Crystal	Space group	Theory	Volume [Å³/atom]	observed
rock-salt KCl	Fm-3m	PBE+D3	32.4	volume 30.94 Å³/atom (diffraction)
Ga3W2	P4/m	DFT (PBE)	15.6	-